Compound & Space group & Case & Theory & Remark & Cell volume per atom [Å³/atom] & observed \\
\hline
sodium hydride NaH & R3m & - & DFT (PBEsol) & - & 14 & NaH (Fm-3m): volume 14.53 Å³/atom (diffraction) \\
LaAgMg$_4$In intermetallic & P4/mmm & - & DFT (PBEsol) & - & 24 & - \\
TiNbZn$_6$ intermetallic & P4/mmm & - & TPSS & - & 15 & - \\
γ-CuI & - & P = 0.5 GPa & DFT (PBEsol) & - & 26 & CuI (F-43m) at ambient pressure: volume 29.08 Å³/atom (diffraction) \\
Ta$_2$IrAl$_3$ intermetallic & P6$_3$/mmc & - & DFT (PBEsol) & - & 15 & - \\
Ba$_2$MgS$_2$Br$_2$ & I4/mmm & - & PET-OMat-S+D3(BJ) (machine-learned potential) & - & 29 & - \\
sodium silver fluoride NaAgF$_2$ & P2$_1$/m & - & HISS & doubtful & 14 & - \\
K2ThCu2S4 & C2/m & at 6 GPa & DFT (PBEsol) & - & 20 & - \\
CaI2 & P-62m & - & AM05 & - & 34 & - \\
calcium vanadium oxide Ca$_2$VO$_3$ & Immm & uniaxial strain ε = -0.8% along [010] & HSE06 hybrid DFT & - & 12 & - \\
Lu6In2O & Fm-3m & - & DFT-LDA & - & 21 & - \\
BiTe2 & C2/m & - & DFT-LDA & - & 32 & - \\